DFT results

TASK gives rhombohedral GaInS2 (R3m) an average electron effective mass of 0.33 m₀.
DFT (r2SCAN) gives orthorhombic Mg3ZnO4 (Pmmm) (under biaxial strain of +2.4% in the (001) plane, other dimensions fixed) an average nearest-neighbor distance ⟨d_NN⟩ of 2.129 Å, a shortest Mg–neighbor distance in the first coordination shell of 2.113 Å and a d_max from Mg to its first coordination shell of 2.158 Å.
Experiment gives VB (Cmcm) a density of 5.6 g/cm³ (specific gravity) and a = 3.059, b = 8.046, c = 2.971 Å (polycrystal, X-ray diffraction, on the paper's own axes). DFT (r2SCAN) predicts that CrB-type vanadium monoboride has a volumetric mass density of 5.703 g/cm³, an average nearest-neighbor distance ⟨d_NN⟩ of 2.007 Å, an a-axis lattice constant of 3.034 Å, a lattice parameter b of 8.011 Å, a c-axis lattice parameter of 2.959 Å and an average V-site bond length (7 nearest neighbors) of 2.251 Å.
DFT (LDA) gives hexagonal ditantalum silicide (Ta2Si) (P6_3/mmc) a cell volume per atom of 16 A^3/atom.
hybrid DFT (HSE06) gives tetragonal ZrZnPb2 (P4/mmm) (under 1.5 GPa) (remark: doubtful) a mean Fermi velocity ⟨v_F⟩ of 7.000 10⁵ m/s.
LDA+SOC predicts that trigonal RbMoSO6 (P312) has a net magnetic moment μ of 0.0 μB per atom.
In experiments on unstrained Bi2Te3 (tetradymite, R-3m), the highest zone-centre phonon is 134 cm⁻¹ (Raman spectroscopy). PET-OMat-S+D3(BJ) (machine-learned potential) gives rhombohedral Bi2Te3 (R-3m) (-3.6% uniaxial strain along [1-100], other dimensions held) (remark: without LO-TO splitting) an ω_max(Γ) of 152 cm-1.
DFT (r2SCAN) predicts that YScIn2N4 (C2/m) (-2.4% biaxial strain in the (001) plane) has an E_strained − E_unstrained of 16.74 meV atom⁻¹ and a half-trace of the in-plane stress tensor (compression negative) of -9.246 GPa.
hybrid DFT (HSE06) gives monoclinic ZrTi3N4O2 (Cm) a mean bond length at the Ti site for 6-fold coordination of 2.051 Å and a mean bond length at the Zr site for 6-fold coordination of 2.157 Å.
DFT (r2SCAN) gives monoclinic CoNiAl2 (Cm) a N(E) within ~0.2 eV of E_F of 0.525 states/eV per atom, a mean Fermi velocity ⟨v_F⟩ of 3.333 10⁵ m/s, a direction-averaged ω_p of 4.104 eV and a ρ_0λ averaged over transport directions of 12.22 10⁻¹⁶ Ω m².
DFT (r2SCAN) predicts that tetragonal In2BP3 (I-4m2) has a volumetric mass density of 4.523 g/cm³, an average nearest-neighbor distance ⟨d_NN⟩ of 2.317 Å, an a-axis lattice constant of 3.769 Å, a c-axis lattice parameter of 17.23 Å and an average In-site bond length (4 nearest neighbors) of 2.495 Å.
DFT (r2SCAN) predicts that orthorhombic Ti3Mn (Immm) (under 4.5 GPa) has a theoretical band-gap energy of 0.0 eV.
DFT (LDA) gives rhombohedral Ba2BN2I (R-3m) a formation energy per atom of -1.7 eV atom⁻¹.
PET-OMAD-S (machine-learned potential) gives cubic TaWMoRu (F-43m) a cell volume per atom of 15 A^3/atom.
WC gives Nb2GaC MAX phase (P63/mmc) a cell volume per atom of 14 A^3/atom.
DFT (LDA) predicts that tetragonal Mg2PbSiSb4 (I-4) (+1.6% (001) biaxial strain) (remark: doubtful: the gap is so narrow that the bands may be crossed or inverted) has a theoretical band-gap energy of 0.1 eV.